Simulation summary

1. LiBiTe2 in Fdd2: r2SCAN+rVV10 static ε_r 76
2. HgSe in Cmcm: r2SCAN+D4 volumetric mass density 7.82 g/cc; vs measured: HgSe (F-43m): density = 8.25 g/cm³ (300 K)
3. TiPd3 in I4/mmm: PBEsol average volume per atom 15 Å³/atom; vs measured: TiPd3 (Pm-3m): volume = 13.94 Å³/atom (diffraction)
4. Sr2EuNb4O8Te in P21/m, temperature: 300: r2SCAN four-phonon scattering fraction for heat-carrying modes at room temperature from the Boltzmann transport equation with r2SCAN 4.6 %, MFP below which phonons contribute 50% of κ_lat at room temperature (r²SCAN, BTE) 19.6 nm